Relaxed structures from a DFT study of 2H-WSe2 (P63/mmc) with P on 1% of the Se sites (3.2×10²⁰ cm⁻³); bulk layered crystal, periodic array of neutral dopants, at the undoped r2SCAN+rVV10 lattice

They can include metastable forms, forms that only their symmetry keeps from distorting, and reference structures, such as a clean host or a free molecule. Many lattices were held, and may come from another functional.

A doped cell (1 P, 99 Se and 50 W atoms), relaxed in r2SCAN+rVV10 on the undoped crystal's lattice:
150
Lattice="0 0 13.1509 16.5001 0 0 8.2501 14.2895 0" pbc="T T T"
Se 1.647 0.951 1.626
Se 4.949 0.952 1.622
Se 8.251 0.952 1.622
Se 11.553 0.951 1.626
Se 14.85 0.952 1.626
Se 3.299 3.81 1.622
Se 6.6 3.811 1.621
Se 9.901 3.81 1.622
Se 13.201 3.807 1.624
Se 16.499 3.807 1.624
Se 4.95 6.67 1.622
Se 8.25 6.67 1.622
Se 11.55 6.668 1.621
Se 14.85 6.667 1.621
Se 18.15 6.668 1.621
Se 6.6 9.529 1.626
Se 9.898 9.529 1.624
Se 13.199 9.527 1.621
Se 16.501 9.527 1.621
Se 19.803 9.529 1.624
Se 8.249 12.385 1.626
Se 11.547 12.385 1.624
Se 14.85 12.385 1.621
Se 18.153 12.385 1.624
Se 21.451 12.385 1.626
W 3.299 1.905 3.291
W 6.6 1.905 3.289
W 9.901 1.905 3.291
W 13.202 1.904 3.296
W 16.498 1.904 3.296
W 4.95 4.763 3.289
W 8.25 4.763 3.289
W 11.551 4.763 3.29
W 14.85 4.763 3.291
W 18.149 4.763 3.29
W 6.6 7.622 3.291
W 9.9 7.622 3.29
W 13.2 7.621 3.289
W 16.5 7.621 3.289
W 19.8 7.622 3.29
W 8.25 10.481 3.296
W 11.55 10.479 3.291
W 14.85 10.479 3.289
W 18.15 10.479 3.291
W 21.45 10.481 3.296
W 9.898 13.336 3.296
W 13.199 13.336 3.29
W 16.501 13.336 3.29
W 19.802 13.336 3.296
W 23.1 13.337 3.297
Se 14.85 0.948 4.969
Se 1.65 0.953 4.962
Se 4.95 0.952 4.958
Se 8.25 0.952 4.958
Se 11.55 0.953 4.962
Se 3.3 3.811 4.958
Se 6.6 3.811 4.957
Se 9.9 3.811 4.958
Se 13.201 3.811 4.961
Se 16.5 3.811 4.961
Se 4.949 6.668 4.958
Se 8.251 6.668 4.958
Se 11.551 6.669 4.958
Se 14.85 6.669 4.958
Se 18.149 6.669 4.958
Se 6.6 9.526 4.962
Se 9.901 9.526 4.961
Se 13.201 9.526 4.958
Se 16.499 9.526 4.958
Se 19.799 9.526 4.961
Se 8.246 12.387 4.969
Se 11.551 12.383 4.961
Se 14.85 12.383 4.958
Se 18.15 12.383 4.961
Se 21.454 12.387 4.969
Se 3.303 1.907 8.188
Se 6.6 1.907 8.19
Se 9.897 1.907 8.188
Se 13.209 1.89 8.195
Se 16.491 1.89 8.195
Se 4.951 4.763 8.19
Se 8.249 4.763 8.19
Se 11.55 4.761 8.191
Se 14.85 4.758 8.192
Se 18.151 4.761 8.191
Se 6.6 7.618 8.188
Se 9.898 7.622 8.191
Se 13.2 7.621 8.192
Se 16.501 7.621 8.192
Se 19.803 7.622 8.191
Se 8.241 10.494 8.195
Se 11.546 10.481 8.192
Se 14.85 10.479 8.192
Se 18.154 10.481 8.192
Se 21.459 10.494 8.195
Se 9.882 13.337 8.195
Se 13.198 13.339 8.191
Se 16.502 13.339 8.191
Se 19.818 13.337 8.195
P 23.1 13.337 8.317
W 14.85 0.917 9.861
W 1.657 0.957 9.857
W 4.95 0.955 9.858
W 8.25 0.955 9.858
W 11.543 0.957 9.857
W 3.302 3.81 9.858
W 6.6 3.811 9.859
W 9.898 3.81 9.858
W 13.199 3.808 9.859
W 16.502 3.808 9.859
W 4.952 6.667 9.858
W 8.248 6.667 9.858
W 11.548 6.667 9.858
W 14.85 6.666 9.859
W 18.152 6.667 9.858
W 6.6 9.518 9.857
W 9.897 9.526 9.859
W 13.198 9.528 9.859
W 16.503 9.528 9.859
W 19.803 9.526 9.859
W 8.219 12.402 9.861
W 11.548 12.387 9.859
W 14.85 12.386 9.858
W 18.152 12.387 9.859
W 21.481 12.402 9.861
Se 3.302 1.907 11.527
Se 6.6 1.906 11.527
Se 9.898 1.907 11.527
Se 13.195 1.901 11.523
Se 16.506 1.901 11.523
Se 4.95 4.763 11.527
Se 8.25 4.763 11.527
Se 11.549 4.761 11.525
Se 14.85 4.759 11.525
Se 18.151 4.761 11.525
Se 6.6 7.619 11.527
Se 9.898 7.621 11.525
Se 13.199 7.621 11.526
Se 16.501 7.621 11.526
Se 19.802 7.621 11.525
Se 8.244 10.476 11.523
Se 11.546 10.481 11.525
Se 14.85 10.48 11.526
Se 18.154 10.481 11.525
Se 21.456 10.476 11.523
Se 9.899 13.344 11.523
Se 13.199 13.339 11.525
Se 16.501 13.339 11.525
Se 19.801 13.344 11.523
Se 23.1 13.337 11.571
